When MnTaGe₄ in C2/m, No. 12 (uniaxially strained by +1.2% along [010]) is calculated with PBEsol, the mean atomic volume is 14.8 Å³/atom. When Cr₃SiO₈ in Pmmm, No. 47 is calculated with PBE, the formation enthalpy is -2.04 eV per atom. When MoSSe in P-6m2 (at 1 GPa) is calculated with LDA, the mean atomic volume is 17.9 Å³/atom. We ran MACE-MPA-0 (machine-learned potential) on Co3Au3Sn2 in Amm2 (-3% uniaxial strain along [100]) and found that its mean atomic volume is 17.2 Å³/atom. We ran PBE on Sn₃Ge in C2/m, No. 12 (uniaxially strained by +0.75% along [100]) and found that its DOS within ~0.2 eV of E_F is 0.445 states/eV per atom. We ran r²SCAN on TaSiC₂ in P6₃mc, No. 186 and found that its formation enthalpy is -0.01 eV per atom. When PbSnSTe in R3m, No. 160 is calculated with LAK (remark: doubtful: it includes the strain energy of another functional's geometry), the formation enthalpy is -0.38 eV per atom. We ran PBEsol on anatase-type ZrO2 in I41/amd (-1% biaxial strain in the (110) plane) and found that its mean atomic volume is 14.1 Å³/atom. In the lab, unstrained ZrO2 (P21/c) shows a volume of 11.70 Å³/atom (diffraction).